Calculated properties

LiF in Fm-3m was studied in PET-OMAD-S (machine-learned potential), where its G_Hill equals 56.24 GPa, its isotropic Young's modulus in the Voigt–Reuss–Hill (VRH) scheme equals 138.4 GPa, its stiffness matrix element C11 equals 143.3 GPa, its stiffness matrix element C12 equals 56.73 GPa, its stiffness matrix element C44 equals 67.00 GPa and its VRH Poisson's ratio equals 0.231. Experiment gives it a shear modulus of 46 GPa (polycrystal, 298 K), a Young's modulus of 91 GPa, a C11 of 114 GPa (single crystal, 298 K, adiabatic), a C12 of 47.6 GPa (NaCl structure, single crystal, 298 K, adiabatic, ultrasonic), a C44 of 63 GPa (rock-salt, single crystal, 293 K) and a Poisson's ratio of 0.214.
ZnO (biaxial ε_∥ = +3.6%, (0001) plane) was studied in PBEsol, where its G_Hill equals 40.45 GPa, its isotropic Young's modulus in the Voigt–Reuss–Hill (VRH) scheme equals 109.3 GPa, its stiffness matrix element C11 equals 191.2 GPa, its stiffness matrix element C12 equals 105.7 GPa and its stiffness matrix element C13 equals 95.52 GPa. Experiment gives unstrained ZnO (P63mc) a shear modulus of 44.2 GPa, a Young's modulus of 122 GPa (single crystal), a C11 of 209.7 GPa (single crystal, 300 K) and a C12 of 121.1 GPa (single crystal). Experiment gives unstrained ZnO (hexagonal, P63mc) a C13 of 101.3 GPa (single crystal, 293 K, ultrasonic).
coloradoite (HgTe) (external pressure of 4 GPa) was studied in PBEsol, where its G_Hill equals 11.75 GPa, its isotropic Young's modulus in the Voigt–Reuss–Hill (VRH) scheme equals 33.17 GPa, its stiffness matrix element C11 equals 70.59 GPa, its stiffness matrix element C12 equals 58.50 GPa, its stiffness matrix element C44 equals 18.29 GPa and its VRH Poisson's ratio equals 0.412. Measurements on HgTe (F-43m) at ambient pressure find a shear modulus of 14.7 GPa, a Young's modulus of 39.4 GPa (290 K, Hill average from single-crystal stiffnesses), a C44 of 22.2 GPa and a Poisson's ratio of 0.344 (isotropic average of measured elastic constants). Measurements on HgTe (zinc blende, F-43m) at ambient pressure find a C12 of 36.6 GPa (300 K). Measurements on HgTe (zincblende, F-43m) at ambient pressure find a C11 of 54.8 GPa (290 K).
Ga2AlBN4 in #111 was studied in PET-OMat-S+D3(BJ) (machine-learned potential), where its G_Hill equals 141.2 GPa, its isotropic Young's modulus in the Voigt–Reuss–Hill (VRH) scheme equals 348.7 GPa, its stiffness matrix element C11 equals 358.2 GPa, its stiffness matrix element C12 equals 149.6 GPa, its stiffness matrix element C13 equals 157.9 GPa and its stiffness matrix element C33 equals 322.0 GPa.
rock-salt YSe was studied in PET-OMAD-S (machine-learned potential), where its G_Hill equals 24.12 GPa, its isotropic Young's modulus in the Voigt–Reuss–Hill (VRH) scheme equals 65.51 GPa, its stiffness matrix element C11 equals 201.4 GPa, its stiffness matrix element C12 equals 14.77 GPa, its stiffness matrix element C44 equals 4.93 GPa and its VRH Poisson's ratio equals 0.358.
AlB2-type ScB2 in P6/mmm was studied in PET-OMAD-S (machine-learned potential), where its G_Hill equals 181.2 GPa, its isotropic Young's modulus in the Voigt–Reuss–Hill (VRH) scheme equals 405.7 GPa, its stiffness matrix element C11 equals 472.1 GPa, its stiffness matrix element C12 equals 53.68 GPa, its stiffness matrix element C13 equals 60.23 GPa and its stiffness matrix element C33 equals 328.7 GPa. As measured, it has a Young's modulus of 480 GPa (experiment quoted from Levchenko et al.).
Within GFN1-xTB (tight binding), ordered InP0.5As0.5 in #122 is found to have a G_Hill of 18.98 GPa, an isotropic Young's modulus in the Voigt–Reuss–Hill (VRH) scheme of 51.48 GPa, a stiffness matrix element C11 of 76.20 GPa, a stiffness matrix element C12 of 50.97 GPa, a stiffness matrix element C13 of 51.50 GPa and a stiffness matrix element C33 of 76.11 GPa.
K4H3Br in Pm-3m was studied in PBE, where its G_Hill equals 9.03 GPa, its isotropic Young's modulus in the Voigt–Reuss–Hill (VRH) scheme equals 22.20 GPa, its highest zone-center phonon frequency of the computed cell equals 486.5 cm-1, its mixing energy relative to KBr and KH in the Fm-3m structure equals 67.24 meV/atom, its VRH Poisson's ratio equals 0.229 and its polycrystalline P-wave velocity equals 3.888 km s⁻¹.
Within PET-OMAD-S (machine-learned potential), NaZnF3 in Pm-3m is found to have a G_Hill of 31.25 GPa, an isotropic Young's modulus in the Voigt–Reuss–Hill (VRH) scheme of 83.14 GPa, a stiffness matrix element C11 of 145.7 GPa, a stiffness matrix element C12 of 49.55 GPa, a stiffness matrix element C44 of 23.27 GPa and a VRH Poisson's ratio of 0.330.
Within EAM (force field), CuWMoAl in #216 is found to have a G_Hill of 45.41 GPa, an isotropic Young's modulus in the Voigt–Reuss–Hill (VRH) scheme of 122.7 GPa, a stiffness matrix element C11 of 175.7 GPa, a stiffness matrix element C12 of 118.0 GPa, a stiffness matrix element C44 of 61.58 GPa and a VRH Poisson's ratio of 0.351.
VNbCB in P3m1 was studied in PET-MAD-S 1.6 (machine-learned potential), where its G_Hill equals 175.8 GPa, its isotropic Young's modulus in the Voigt–Reuss–Hill (VRH) scheme equals 429.0 GPa, its stiffness matrix element C11 equals 469.7 GPa, its stiffness matrix element C12 equals 179.0 GPa, its stiffness matrix element C13 equals 127.3 GPa and its stiffness matrix element C33 equals 492.0 GPa.
rock-salt RbH was studied in PET-OMAD-S (machine-learned potential), where its G_Hill equals 9.05 GPa, its isotropic Young's modulus in the Voigt–Reuss–Hill (VRH) scheme equals 22.69 GPa, its stiffness matrix element C11 equals 30.85 GPa, its stiffness matrix element C12 equals 7.51 GPa, its stiffness matrix element C44 equals 7.63 GPa and its VRH Poisson's ratio equals 0.253.
Within PBEsol, rock-salt SrO in Fm-3m is found to have a G_Hill of 59.45 GPa, an isotropic Young's modulus in the Voigt–Reuss–Hill (VRH) scheme of 147.2 GPa, a stiffness matrix element C11 of 185.4 GPa, a stiffness matrix element C12 of 47.92 GPa and a stiffness matrix element C44 of 53.95 GPa. Measurements on SrO (Fm-3m) find a shear modulus of 58.7 GPa, a Young's modulus of 146.9 GPa (240 K, Hill average of single-crystal elastic constants), a C11 of 173 GPa (NaCl type, single crystal, 298 K, adiabatic), a C12 of 43.5 GPa (rock salt, single crystal) and a C44 of 55.6 GPa (298 K).
Within PBEsol, zinc-blende GaAs in F-43m (-1.2% biaxial strain in the (001) plane) is found to have a G_Hill of 43.48 GPa, an isotropic Young's modulus in the Voigt–Reuss–Hill (VRH) scheme of 109.0 GPa, a strain energy of 2.436 meV/atom, a mean in-plane stress σ_∥ (positive = tensile) of -1.439 GPa and a VRH Poisson's ratio of 0.253. As measured, unstrained GaAs (F-43m) has a Young's modulus of 119 GPa (single crystal) and a Poisson's ratio of 0.24. As measured, unstrained GaAs (zincblende, F-43m) has a shear modulus of 48.8 GPa (isotropic polycrystal average).
Within PET-OMat-S (machine-learned potential), BAl2PAs2 in #156 is found to have a G_Hill of 50.64 GPa, an isotropic Young's modulus in the Voigt–Reuss–Hill (VRH) scheme of 126.5 GPa, a stiffness matrix element C11 of 148.0 GPa, a stiffness matrix element C12 of 45.60 GPa, a stiffness matrix element C13 of 44.93 GPa and a stiffness matrix element C33 of 192.0 GPa.
Within PET-OMAD-S (machine-learned potential), roquesite (CuInS2) is found to have a G_Hill of 22.42 GPa, an isotropic Young's modulus in the Voigt–Reuss–Hill (VRH) scheme of 60.97 GPa, a stiffness matrix element C11 of 87.97 GPa, a stiffness matrix element C12 of 63.51 GPa, a stiffness matrix element C13 of 65.06 GPa and a stiffness matrix element C33 of 89.80 GPa.
Within PBEsol, MgTiSe3 in #148 is found to have a G_Hill of 27.26 GPa, an isotropic Young's modulus in the Voigt–Reuss–Hill (VRH) scheme of 71.67 GPa, a stiffness matrix element C11 of 103.0 GPa, a stiffness matrix element C12 of 44.22 GPa and a stiffness matrix element C13 of 46.36 GPa.
Within PBEsol, TlYTe2 in #166 is found to have a G_Hill of 21.66 GPa, an isotropic Young's modulus in the Voigt–Reuss–Hill (VRH) scheme of 54.07 GPa, a stiffness matrix element C11 of 62.15 GPa, a stiffness matrix element C12 of 16.93 GPa and a stiffness matrix element C13 of 26.13 GPa.
Within PET-OMAD-S (machine-learned potential), HfRuNiSi2 in #119 is found to have a G_Hill of 85.79 GPa, an isotropic Young's modulus in the Voigt–Reuss–Hill (VRH) scheme of 223.6 GPa, a stiffness matrix element C11 of 258.2 GPa, a stiffness matrix element C12 of 161.3 GPa, a stiffness matrix element C13 of 133.3 GPa and a stiffness matrix element C33 of 338.9 GPa.
RhRu3 in #187 was studied in MACE-MPA-0 (machine-learned potential), where its G_Hill equals 191.8 GPa, its isotropic Young's modulus in the Voigt–Reuss–Hill (VRH) scheme equals 483.6 GPa, its stiffness matrix element C11 equals 642.2 GPa, its stiffness matrix element C12 equals 206.3 GPa, its stiffness matrix element C13 equals 187.9 GPa and its stiffness matrix element C33 equals 584.8 GPa.
Within PET-OMat-S (machine-learned potential), TiTaW2 in Cmm2 is found to have a G_Hill of 55.97 GPa, an isotropic Young's modulus in the Voigt–Reuss–Hill (VRH) scheme of 153.7 GPa, a VRH Poisson's ratio of 0.373, a polycrystalline P-wave velocity of 4.328 km s⁻¹, a transverse wave speed c_T in a polycrystalline solid of 1.948 km s⁻¹ and a Θ_D (elastic) of 255.4 K.
Within PBEsol, AgBiS2 in R-3m is found to have a G_Hill of 20.90 GPa, an isotropic Young's modulus in the Voigt–Reuss–Hill (VRH) scheme of 57.45 GPa, a stiffness matrix element C11 of 117.4 GPa, a stiffness matrix element C12 of 64.00 GPa and a stiffness matrix element C13 of 61.36 GPa.
Within PBEsol, fcc Ca is found to have a G_Hill of 8.32 GPa, an isotropic Young's modulus in the Voigt–Reuss–Hill (VRH) scheme of 21.64 GPa, a stiffness matrix element C11 of 22.99 GPa, a stiffness matrix element C12 of 15.54 GPa, a stiffness matrix element C44 of 14.13 GPa and a VRH Poisson's ratio of 0.300. In the lab, Ca (Fm-3m) shows a shear modulus of 7.9 GPa, a Young's modulus of 20.7 GPa (FCC, 298 K), a C11 of 27 GPa, a C12 of 18.22 GPa (inelastic neutron scattering), a C44 of 14 GPa (single crystal) and a Poisson's ratio of 0.305.
Within PET-OMat-S (machine-learned potential), ordered Hf0.5Zr0.5VN2 in #65 (remark: not the ground state) is found to have a G_Hill of 134.9 GPa, an isotropic Young's modulus in the Voigt–Reuss–Hill (VRH) scheme of 340.9 GPa, a VRH Poisson's ratio of 0.263, a polycrystalline P-wave velocity of 7.095 km s⁻¹, a transverse wave speed c_T in a polycrystalline solid of 4.022 km s⁻¹ and a Θ_D (elastic) of 605.3 K.
Within PBEsol, SrHBr in #129 is found to have a G_Hill of 22.91 GPa, an isotropic Young's modulus in the Voigt–Reuss–Hill (VRH) scheme of 57.28 GPa, a stiffness matrix element C11 of 73.60 GPa, a stiffness matrix element C12 of 23.55 GPa, a stiffness matrix element C13 of 28.05 GPa and a stiffness matrix element C33 of 45.16 GPa.
Within PET-OMAD-S (machine-learned potential), hcp Y in #194 is found to have a G_Hill of 21.50 GPa, an isotropic Young's modulus in the Voigt–Reuss–Hill (VRH) scheme of 53.83 GPa, a stiffness matrix element C11 of 64.48 GPa, a stiffness matrix element C12 of 19.66 GPa, a stiffness matrix element C13 of 23.06 GPa and a stiffness matrix element C33 of 64.74 GPa. Experimentally, Y (P63/mmc) has a shear modulus of 25.6 GPa (hexagonal), a Young's modulus of 63.5 GPa (hcp, 298 K), a C11 of 77.9 GPa (hexagonal, single crystal, 298 K, adiabatic), a C12 of 28.5 GPa (hexagonal, single crystal, 298 K, adiabatic), a C13 of 21 GPa (hcp, single crystal, 350 K) and a C33 of 76.9 GPa (hexagonal, single crystal, 298 K, adiabatic).
Within PBEsol, ordered Rb0.25K0.75Cl in #221 is found to have a G_Hill of 9.45 GPa, an isotropic Young's modulus in the Voigt–Reuss–Hill (VRH) scheme of 24.13 GPa, a highest zone-center phonon frequency of the computed cell of 154.5 cm-1, a mixing energy relative to KCl and RbCl in the Fm-3m structure of 6.714 meV/atom, a VRH Poisson's ratio of 0.277 and a polycrystalline P-wave velocity of 3.687 km s⁻¹. In the lab, Rb0.25K0.75Cl (alloy, rock salt, Fm-3m) shows a shear modulus of 8.75 GPa (300 K, Hill average from single-crystal constants, resonance), a Poisson's ratio of 0.284 (300 K, Hill average from single-crystal constants, resonance) and a longitudinal speed of sound of 3.615 km/s (300 K, Hill average from single-crystal constants, resonance).
wurtzite BP in #186 (external pressure of 4 GPa) was studied in PBEsol, where its G_Hill equals 168.5 GPa, its isotropic Young's modulus in the Voigt–Reuss–Hill (VRH) scheme equals 387.8 GPa, its stiffness matrix element C11 equals 436.0 GPa, its stiffness matrix element C12 equals 74.97 GPa and its stiffness matrix element C13 equals 37.36 GPa. As measured, BP (F-43m) at ambient pressure has a shear modulus of 136 GPa and a Young's modulus of 324 GPa.
BaAlSiH in #156 was studied in PET-OMAD-S (machine-learned potential), where its G_Hill equals 36.92 GPa, its isotropic Young's modulus in the Voigt–Reuss–Hill (VRH) scheme equals 88.63 GPa, its stiffness matrix element C11 equals 120.3 GPa, its stiffness matrix element C12 equals 33.31 GPa, its stiffness matrix element C13 equals 25.48 GPa and its stiffness matrix element C33 equals 60.84 GPa.
Within PET-OMat-S (machine-learned potential), RuNiAl2 in #123 is found to have a G_Hill of 96.63 GPa, an isotropic Young's modulus in the Voigt–Reuss–Hill (VRH) scheme of 243.8 GPa, a stiffness matrix element C11 of 265.5 GPa, a stiffness matrix element C12 of 124.4 GPa, a stiffness matrix element C13 of 114.4 GPa and a stiffness matrix element C33 of 296.7 GPa.
Within PBEsol, SrSnTe2 in #123 is found to have a G_Hill of 21.04 GPa, an isotropic Young's modulus in the Voigt–Reuss–Hill (VRH) scheme of 53.81 GPa, a highest zone-center phonon frequency of the computed cell of 150.1 cm-1, a VRH Poisson's ratio of 0.279, a polycrystalline P-wave velocity of 3.484 km s⁻¹ and a transverse wave speed c_T in a polycrystalline solid of 1.930 km s⁻¹.
HfPdSi in #62 was studied in PET-OMAD-S (machine-learned potential), where its G_Hill equals 90.02 GPa, its isotropic Young's modulus in the Voigt–Reuss–Hill (VRH) scheme equals 228.6 GPa, its VRH Poisson's ratio equals 0.269, its polycrystalline P-wave velocity equals 5.096 km s⁻¹, its transverse wave speed c_T in a polycrystalline solid equals 2.863 km s⁻¹ and its Θ_D (elastic) equals 378.2 K.